Simulation summary

## boron nitride [No. 187], (0001) in-plane biaxial strain of -0.8%
r2SCAN+rVV10 results
average volume per atom: 9 Å3/atom
experimental value: unstrained BN (F-43m): volume 5.91 Å³/atom (diffraction)

## SrNb2C2 [P2/m], -2% biaxial strain in the (010) plane
r2SCAN meta-GGA results
average volume per atom: 17 Å3/atom

## Hf₂ZrTiO₈ [No. 111]
DFT (PBE) results
average volume per atom: 11 Å3/atom

## Ti₈Al₄CN₃ [No. 164], (0001) in-plane biaxial strain of -1%
CHGNet 0.3.0 (machine-learned potential) results
average volume per atom: 13 Å3/atom